Simulation summary

crystal; symmetry; system; functional; remark; result; experiment
PtAsF; P3m1, No. 156; under 2 GPa pressure; DFT-PBEsol; -; calculated band gap 0.27 eV; -
lead chloride (PbCl₂); Fm3̄m, No. 225; +1.5% [110] uniaxial strain; DFT-HSE06; -; calculated band gap 4.36 eV; unstrained PbCl2 (orthorhombic, Pnma): band gap = 4.86 eV (5 K, from n=1 and n=2 excitons, assumed hydrogenic, exciton series)
titanium dioxide-II; Pbcn, No. 60; +1% strain along [001], no Poisson relaxation; PBEsol0; -; calculated min. direct gap 4.926 eV; unstrained TiO2 (anatase, I41/amd): smallest direct gap = 3.98 eV (experiment quoted from earlier work)
SbWAs3; R-3c; -; DFT (LDA); -; DOS near E_F (about ±0.2 eV) 0.490 states/eV per atom; -
magnesium zinc sulfide (Mg₅ZnS₆); C2/m, No. 12; -2% [100] uniaxial strain; DFT-r2SCAN; -; "lattice constant a 18.62 Å; lattice constant b 3.670 Å; c 6.353 Å; density ρ 3.068 g/cm^3; average distance from each atom to its closest neighbor 2.559 Å; shortest center-to-vertex distance in the S coordination polyhedron 2.534 Å"; -
Co2PF; R-3m; -; CHGNet 0.3.0 (machine-learned potential); doubtful: it relaxed to a cell whose proportions differ from the given one's by over 8%; atomic volume 11.0 Å3/atom; -
wurtzite gallium phosphide; P6₃mc, No. 186; -; DFT-HSE06; -; calculated band gap 2.11 eV; GaP (P63mc): band gap = 2.19 eV (nanostructure, film, 10 K, photoluminescence excitation)
ZnSnS2; R-3m; -; PET-OMat-S (machine-learned potential); -; "Hill shear modulus 15.46 GPa; modulus of elasticity (Hill average) 43.00 GPa; C11 82.63 GPa; C12 58.27 GPa; C13 51.23 GPa; C33 107.0 GPa"; -
FeCoPt2; Cmmm; -; DFT-r2SCAN; -; "lattice constant a 5.418 Å; lattice constant b 29.77 Å; c 2.707 Å; density ρ 15.36 g/cm^3; average distance from each atom to its closest neighbor 2.662 Å; shortest center-to-vertex distance in the Fe coordination polyhedron 2.667 Å"; -
GaB₂As₃; Imm2, No. 44; -; GW (G0W0@PBEsol); -; calculated min. direct gap 1.377 eV; -
dicalcium germanide (Ca₂Ge); P6₃/mmc, No. 194; -; DFT (LDA); -; DOS near E_F (about ±0.2 eV) 0.093 states/eV per atom; -
Li₂Cr₃SeO₈; R3̄m, No. 166; -; DFT-PBEsol; -; calculated band gap 0.00 eV; -